DFT results

Crystal; Space group; System; Method; Remark; Result; observed
GaIn2ScN4; P3m1; at 10 GPa; HSE06 hybrid DFT; -; computed VBM–CBM gap 2.09 eV; -
copper(II) sulphide (CuS); P4_2/mmc; +3% uniaxial strain along [110]; r2SCAN+D4; -; "N(E) within ~0.2 eV of EF 0.382 states/eV per atom; average band velocity magnitude at EF 6.327 10⁵ m/s; strain energy -0.158 meV/atom; longitudinal stress in uniaxial tension (+) or compression (−) -0.079 GPa"; -
Cd2GeZnSe4; Amm2; at 6 GPa; DFT-LDA; -; N(E) within ~0.2 eV of EF 0.139 states/eV per atom; -
Sn3BaO4; Cm; -; rev-vdW-DF2; -; ΔHf -1.66 eV/atom; -
Al2InBN4; P3m1; -; revTPSS; -; average electron effective mass 0.27 m0; -
ThCr2Si2-type BaCo2As2; I4/mmm; spins ferromagnetic; DFT (PBEsol); -; computed VBM–CBM gap 0.00 eV; BaCo2As2 (I4/mmm): band gap 0 eV (metallic, no gap)
Ni3PtCo3; R3m; -1% uniaxial strain along [0001]; DFT (PBEsol); -; cell volume per atom 11.2 Å^3/atom; -
IrRuO4; Cmmm; -; vdW-DF2; -; N(E) within ~0.2 eV of EF 0.520 states/eV per atom; -
ordered Mg0.5Zn0.5S; R-3m; -; vdW-DF-C09; -; cell volume per atom 16.9 Å^3/atom; -
HgAgNaO2; I4mm; at 5 GPa; DFT (PBE); -; N(E) within ~0.2 eV of EF 0.118 states/eV per atom; -
MgZn3S4; Pm; Pm order with 33% unlike pairs; DFT (PBEsol); -; "density ρ 3.612 g cm⁻³; average nearest-neighbor distance 2.332 Å; unit-cell parameter a 6.274 Å; lattice constant b 3.834 Å; unit cell dimension c 13.33 Å; β angle of the conventional unit cell 90.03 °"; -
ferruccite (sodium borofluoride); -; -; DFT-LDA; doubtful; hole effective mass (harmonic mean over directions) 4.629 m0; -
ordered Sn0.25Si0.75O2; Fmm2; -; DFT (PBE); -; cell volume per atom 20.3 Å^3/atom; -
InGaAsSb; Pmm2; +2.4% uniaxial strain along [100], other dimensions held; DFT (PBE); -; "strain energy 4.128 meV/atom; longitudinal stress in uniaxial tension (+) or compression (−) 1.863 GPa"; -
RhZr; Pm-3m; -; DFT (PBEsol); -; cell volume per atom 17.2 Å^3/atom; volume 17.89 Å³/atom (diffraction)
ZrSi3O8; Pmmm; -; DFT (PBEsol); -; computed direct band gap 1.207 eV; -